LiSbSe2 (R-3m) by DFT-LDA => computed minimum direct energy gap 0.517 eV
cuprite Cu₂O, +3% biaxial strain in the (111) plane by HSE06 hybrid DFT => computed minimum direct energy gap 1.949 eV; vs measured: unstrained Cu2O (cuprite, Pn-3m): band gap 2.2 eV
BaCa2PAs (P4mm) by HSE06 hybrid DFT => computed minimum direct energy gap 2.579 eV, orientationally averaged effective hole mass (harmonic average) 1.464 m0
CdB₂SiO₆ (R3̄) by r2SCAN meta-GGA => computed minimum direct energy gap 5.232 eV
CdGeBr6 (R-3) by BEEF-vdW => computed minimum direct energy gap 0.533 eV
Hf2SnSe6 (P-3m1), +1.5% biaxial strain in the (0001) plane, other dimensions held by N12-SX => computed minimum direct energy gap 1.875 eV
cubic double perovskite Sr₂AlTaO₆, at 4 GPa by DD-PBE0 => computed minimum direct energy gap 5.774 eV
NaLiBe₂Sb₂ (P3̄m1), +1.2% uniaxial strain along [11-20] by GW (G0W0@HSE06) => computed minimum direct energy gap 2.290 eV
CuHg₂AlTe₄ (I4̄2m) by HSE06 hybrid DFT => computed minimum direct energy gap 0.968 eV, orientationally averaged effective hole mass (harmonic average) 0.165 m0
SrBaSSe (R3m) by LC-ωPBE => computed minimum direct energy gap 8.241 eV
Cd₈Se₅Te₃ (P3m1) by HISS => computed minimum direct energy gap 1.248 eV
La₂CCl₂ (P3̄m1) by LDA+U => computed minimum direct energy gap 0.402 eV
Sr₆SiGeO₂ (Imm2) by HSE06 hybrid DFT => computed minimum direct energy gap 0.612 eV
Y2ScGaN4 (Pmmm), on the lattice of Y2ScInN4 by HSE06 hybrid DFT => computed minimum direct energy gap 1.400 eV
Mg₂GeZnO₄ (Pmm2) by GW (G0W0@r2SCAN) => computed minimum direct energy gap 3.727 eV
Al₂GeO₅ (Cmcm) by B3LYP => computed minimum direct energy gap 6.306 eV
A-type Y₂O₃ (P3̄m1) by HSE06 hybrid DFT => computed minimum direct energy gap 6.029 eV; vs measured: Y2O3 (Ia-3): band gap 5.6 eV (approximate)
stannite Cu₂ZnSiTe₄, -2.4% biaxial strain in the (100) plane by HSE06 hybrid DFT => computed minimum direct energy gap 1.100 eV; vs measured: unstrained Cu2ZnSiTe4 (tetragonal, I-42m): band gap 1.47 eV
Na₂InGaTe₄ (I4̄), at 8 GPa by HSEsol => computed minimum direct energy gap 0.879 eV
Y₂Ag₂Se₃S (Cm), at 2 GPa by HSE06 hybrid DFT => computed minimum direct energy gap 2.602 eV
GaAl₂N₃ (P3m1), at 1.5 GPa by r2SCAN0 => computed minimum direct energy gap 5.468 eV; vs measured: GaAl2N3 (alloy, P63mc): band gap 4.87 eV (film, optical transmittance and reflectance)
wurtzite GaN, +2.4% uniaxial strain along [11-20] by SCAN => computed minimum direct energy gap 2.074 eV; vs measured: unstrained GaN (wurtzite, P63mc): band gap 3.4 eV (at Γ)
rhombohedral perovskite LaAlO₃, -1.5% biaxial strain in the (0001) plane by SG4 => computed minimum direct energy gap 3.787 eV; vs measured: unstrained LaAlO3 (perovskite, R-3c): band gap 5.6 eV
Li2Zn2AsP (Cm), +1.2% uniaxial strain along [100] by HSE06 hybrid DFT => computed minimum direct energy gap 1.770 eV
Cd₂HgZn₃S₆ (P3m1), +2% biaxial strain in the (10-10) plane, other dimensions held by DFT-LDA => computed minimum direct energy gap 0.434 eV
GeSi4C5 (I-4) by r2SCAN meta-GGA => computed minimum direct energy gap 2.457 eV
Ba4BiAsO8 (Cmmm), +1.5% uniaxial strain along [100] by r2SCAN-L => computed minimum direct energy gap 1.885 eV
SrV₂O₆ (C2/m) by r2SCAN0 => computed minimum direct energy gap 5.136 eV
ZrSiC2 (P3m1), -2.4% biaxial strain in the (0001) plane by r2SCAN meta-GGA => computed minimum direct energy gap 0.646 eV
BaSiSe3 (C2/m) by HSE06 hybrid DFT => computed minimum direct energy gap 3.345 eV
Mg₃BN₃ (P4/mmm) by HSE06 hybrid DFT => computed minimum direct energy gap 1.500 eV
Sr₂AsCl (R3̄m), +3% biaxial strain in the (0001) plane by HSE06 hybrid DFT => computed minimum direct energy gap 2.078 eV